First-principles data

* ordered Ta₀.₅Nb₀.₅ (space group P4/nmm): DFT (PBEsol) density 12.94 g/cm³, mean distance to the nearest neighbour 2.832 Å, lattice constant a 3.273 Å, lattice constant c 6.563 Å, mean distance from the Nb site to its 8 nearest neighbours 2.832 Å
* ordered Hf₀.₅Ti₀.₅B₂ (space group Pmmm): DFT (PBEsol) density 8.192 g/cm³, mean distance to the nearest neighbour 1.977 Å, mean distance from Ti to its 12 nearest neighbours 2.424 Å, mean distance from Hf to its 12 nearest neighbours 2.449 Å
* WV2 (space group Fd-3m): DFT (PBEsol) density 11.45 g/cm³, mean distance to the nearest neighbour 2.588 Å, lattice constant a 6.922 Å, mean distance from the W site to its 16 nearest neighbours 2.901 Å
* CdPbSnSe3 (space group P3m1): DFT (PBEsol) density 7.278 g/cm³, mean distance to the nearest neighbour 2.916 Å, lattice constant a 4.187 Å, lattice constant c 10.15 Å, mean distance from the Cd site to its 6 nearest neighbours 2.850 Å
* B2 YMg (space group Pm-3m): DFT (PBEsol) density 3.542 g/cm³, mean distance to the nearest neighbour 3.255 Å, lattice constant a 3.758 Å, mean distance from the Mg site to its 8 nearest neighbours 3.255 Å; vs experiment: a = 3.796 Å (experiment quoted from Pearson's Handbook)
* NaLi2Rh3O6 (space group C2/m): DFT (PBEsol) density 6.208 g/cm³, mean distance to the nearest neighbour 2.078 Å, lattice constant a 5.334 Å, lattice constant b 9.223 Å, lattice constant c 5.125 Å, β of the conventional cell 110.5 °
* Y₃Ag₂Ir (space group P3̄m1): DFT (PBEsol) density 8.684 g/cm³, mean distance to the nearest neighbour 2.991 Å, lattice constant a 4.944 Å, lattice constant c 6.096 Å, mean distance from Ir to its 8 nearest neighbours 3.005 Å, mean distance from Ag to its 8 nearest neighbours 3.054 Å
* RuCu₂Al (space group F4̄3m): DFT (PBEsol) density 8.506 g/cm³, mean distance to the nearest neighbour 2.529 Å, lattice constant a 5.841 Å, mean distance from the Ru site to its 8 nearest neighbours 2.529 Å
* MoIr3 (space group P-6m2): DFT (PBEsol) density 19.53 g/cm³, mean distance to the nearest neighbour 2.694 Å, lattice constant a 2.737 Å, lattice constant c 8.813 Å, mean distance from the Ir site to its 12 nearest neighbours 2.730 Å
* half-Heusler HfPtGe: DFT (PBEsol) density 13.06 g/cm³, mean distance to the nearest neighbour 2.641 Å, lattice constant a 6.100 Å, mean distance from the Hf site to its 4 nearest neighbours 2.641 Å
* PbS (space group P63/mmc): DFT (PBEsol) density 6.342 g/cm³, mean distance to the nearest neighbour 2.853 Å, lattice constant a 4.941 Å, lattice constant c 5.927 Å, mean distance from the Pb site to its 4 nearest neighbours 2.880 Å; vs experiment: PbS (rock salt, Fm-3m): density 7.6 g/cm³ (300 K)
* Si3NbN4 (space group Pm-3m): DFT (PBEsol) density 4.936 g/cm³, mean distance to the nearest neighbour 2.140 Å, lattice constant a 4.281 Å, mean distance from the Si site to its 6 nearest neighbours 2.140 Å
* K₂NaInF₆ (space group Fm3̄m): DFT (PBEsol) density 3.472 g/cm³, mean distance to the nearest neighbour 2.280 Å, lattice constant a 8.579 Å, mean distance from the In site to its 6 nearest neighbours 2.074 Å
* ZrRu3 (space group Pm-3m): DFT (PBEsol) density 10.95 g/cm³, mean distance to the nearest neighbour 2.766 Å, lattice constant a 3.911 Å, mean distance from the Ru site to its 12 nearest neighbours 2.766 Å
* GaB₃As₄ (space group P4̄3m): DFT (PBEsol) density 5.306 g/cm³, mean distance to the nearest neighbour 2.150 Å, lattice constant a 5.010 Å, mean distance from Ga to its 4 nearest neighbours 2.311 Å, mean distance from B to its 4 nearest neighbours 2.126 Å
* B₂AsN (space group P4̄m2): DFT (PBEsol) density 4.855 g/cm³, mean distance to the nearest neighbour 1.772 Å, mean distance from N to its 4 nearest neighbours 1.703 Å, mean distance from As to its 4 nearest neighbours 1.980 Å
* Ti₃InN₄ (space group Pm3̄m): DFT (PBEsol) density 6.396 g/cm³, mean distance to the nearest neighbour 2.169 Å, lattice constant a 4.338 Å, mean distance from Ti to its 6 nearest neighbours 2.169 Å, mean distance from In to its 6 nearest neighbours 2.169 Å
* ordered Ba₀.₇₅Sr₀.₂₅Cl₂ (space group Pm3̄m): DFT (PBEsol) density 3.558 g/cm³, mean distance to the nearest neighbour 3.055 Å, lattice constant a 7.150 Å, mean distance from Sr to its 8 nearest neighbours 3.034 Å, mean distance from Ba to its 8 nearest neighbours 3.117 Å
* Ru2Cu (space group P-3m1): DFT (PBEsol) density 11.35 g/cm³, mean distance to the nearest neighbour 2.594 Å, lattice constant a 2.651 Å, lattice constant c 6.387 Å, mean distance from the Cu site to its 12 nearest neighbours 2.651 Å
* Li₂SiN₂ (space group I4/mmm): DFT (PBEsol) density 1.705 g/cm³, mean distance to the nearest neighbour 1.785 Å, lattice constant a 3.667 Å, lattice constant c 10.14 Å, mean distance from the Si site to its 2 nearest neighbours 1.604 Å
* ceria (CeO₂), -0.75% biaxial strain parallel to (001): r2SCAN meta-GGA density 7.196 g/cm³, mean distance to the nearest neighbour 2.345 Å, shortest distance from O to its first shell of neighbours 2.345 Å, longest distance from O to its first shell of neighbours 2.345 Å, strain normal to the (001) plane 0.446 %; vs experiment: unstrained CeO2 (cubic, Fm-3m): density 7.3 g/cm³
* Mg₃PbSe₄ (space group Pm3̄m): r2SCAN meta-GGA density 5.318 g/cm³, mean distance to the nearest neighbour 2.855 Å, lattice constant a 5.709 Å, mean distance from Pb to its 6 nearest neighbours 2.855 Å, mean distance from Mg to its 6 nearest neighbours 2.855 Å
* MoW2 (space group P-3m1): DFT (PBEsol) density 16.48 g/cm³, mean distance to the nearest neighbour 2.724 Å, lattice constant a 4.451 Å, lattice constant c 2.724 Å, mean distance from the Mo site to its 8 nearest neighbours 2.724 Å
* Nb2TaCN2 (space group P3m1): DFT (PBEsol) density 10.39 g/cm³, mean distance to the nearest neighbour 2.213 Å, lattice constant a 2.963 Å, lattice constant c 8.552 Å, mean distance from the Ta site to its 6 nearest neighbours 2.231 Å